Compound; Space group; System; Theory; Wavenumber of the lowest-lying optical phonon at the Brillouin zone centre (negative if imaginary) [cm^-1]; Average electronic part of the relative permittivity; Static refractive index n(0) averaged over directions; lab value
ferruccite (NaBF4); Cmcm; shear strain of +3.6% between the [010] and [001] directions; r²SCAN; 39.86; 1.757; 1.325; unstrained NaBF4 (Cmcm): refractive index = 1.301 (at 589 nm, least principal value, optical mineralogy)